Crystal & Space group & Method & Result & measured \\
\hline
Be2SiC2 & P-4m2 & DFT-HSE06 & computed direct band gap 1.79 eV & - \\
Si2BP & I2_12_12_1 & DFT-HSE06 & computed direct band gap 0.84 eV & - \\
zinc-blende beryllium telluride & - & DFT-HSE06 & computed direct band gap 4.49 eV & smallest direct gap 4.1 eV (298 K) \\
ZnCs2Te2 & Ibam & DFT-HSE06 & computed direct band gap 3.10 eV; computed E_g^SOC 2.83 eV & - \\
CdCuAgSiS4 & I-4 & DFT-HSE06 & computed direct band gap 2.12 eV & - \\
Sc2MgO4 & Fd-3m & DFT-HSE06 & computed direct band gap 5.73 eV & - \\
Li3AgCl4 & Pmn21 & DFT-HSE06 & computed direct band gap 5.20 eV; computed E_g^SOC 5.16 eV & - \\
CuZn2GaS4 & I-42m & DFT-HSE06 & computed direct band gap 2.64 eV; computed E_g^SOC 2.63 eV & - \\
RuZnLaSrO6 & Pc & DFT-HSE06 & computed direct band gap 2.71 eV & - \\
spinel SnInCuS4 & Imma & DFT-HSE06 & computed direct band gap 1.53 eV & SnInCuS4 (I-4): band gap 1.4 eV (nanostructure, UV-vis absorption) \\
rock-salt barium monoxide & - & r2SCANh & computed direct band gap 3.11 eV; D_calc 6.01 g/cm³; energy above the lowest-energy combination of other phases -520 meV/atom & smallest direct gap 3.98 eV (NaCl type, single crystal, 2 K, direct gap at X point), density 5.992 g/cm³ \\
orthorhombic calcium hafnate & - & DFT-HSE06 & computed direct band gap 6.15 eV; computed E_g^SOC 6.09 eV & - \\